PET-OMAD-S (machine-learned potential) gives Na2CsNbO4 (I-42m) (remark: without LO-TO splitting) a highest phonon wavenumber at q = 0 (without LO–TO splitting) of 784 cm⁻¹.
DFT (PBEsol) predicts that Ba₂IrNiO₆ (Fm3̄m) (+1% biaxial strain in the (001) plane) (remark: without LO-TO splitting) has a highest phonon wavenumber at q = 0 (without LO–TO splitting) of 673 cm⁻¹.
WC predicts that LiCa₂NS (P4/mmm) has an average electron effective mass of 0.36 mₑ.
WC gives KAlSbH (R3m) (+1% biaxial strain in the (0001) plane) a strain energy per atom of 1.361 meV per atom and a mean biaxial stress (tension positive) of 0.827 GPa.
vdW-DF2 predicts that Au₂Bi₂O₂SSe (P4mm) has a lowest ω_opt(Γ) (< 0 if imaginary) of -119.3 cm⁻¹.
BEEF-vdW predicts that CsZnAs (P4/nmm) has an atomic volume of 30.9 A^3/atom.
DFT-LDA predicts that BaPbTe₂ (R3m) (remark: doubtful: it includes the strain energy of another functional's geometry) has an E_f of -0.97 eV/atom.
r2SCAN meta-GGA predicts that Fr3CsPt2H4 (Amm2) (+3% biaxial strain in the (100) plane) has a computed minimum vertical band gap of 1.589 eV.
PET-OMAD-S (machine-learned potential) predicts that HgCd₄Se₄Te (Imm2) has a bulk modulus K of 49 GPa.
DFT (PBEsol) gives alpha-AlF3 (R-3c) an elastic stiffness c44 of 74.05 GPa, a maximum phonon frequency at Γ (simulation cell) of 694.1 cm⁻¹, a longitudinal sound velocity v_l (polycrystalline) of 6.274 km s⁻¹, a shear sound speed (polycrystalline) of 4.452 km s⁻¹ and a Debye temperature Θ_D from the average sound velocity of 645.0 K.
DFT-LDA gives Sr₂Ir (Fm3̄m) an average Fermi velocity of 3.792 10⁵ m/s, a direction-averaged ω_p of 3.669 eV and an orientation-averaged ρλ product of 15.09 10⁻¹⁶ Ω m².
When NbSi2 (P6222) is measured, the volume is 14.60 Å³/atom (diffraction). HISS gives C54 NbSi2 (Fddd) an atomic volume of 14.4 A^3/atom.
rVV10 predicts that WVS₂Se₂ (P6̄m2) has a lowest ω_opt(Γ) (< 0 if imaginary) of 22.68 cm⁻¹.
HSE06 hybrid DFT gives NbFeCoSi (F-43m) an atomic volume of 12.4 A^3/atom.
DFT (PBEsol) predicts that IrGa2 (Fm-3m) has an elastic stiffness c44 of 34.75 GPa, a Poisson's ratio from the Hill-averaged bulk and shear moduli of 0.413, a longitudinal sound velocity v_l (polycrystalline) of 4.171 km s⁻¹, a shear sound speed (polycrystalline) of 1.605 km s⁻¹ and a Debye temperature Θ_D from the average sound velocity of 211.4 K.
GW (G0W0 from r2SCAN) gives ZnScAlSe3Te (P1) (on the lattice of ZnGaAlSe3Te) a computed minimum vertical band gap of 3.069 eV.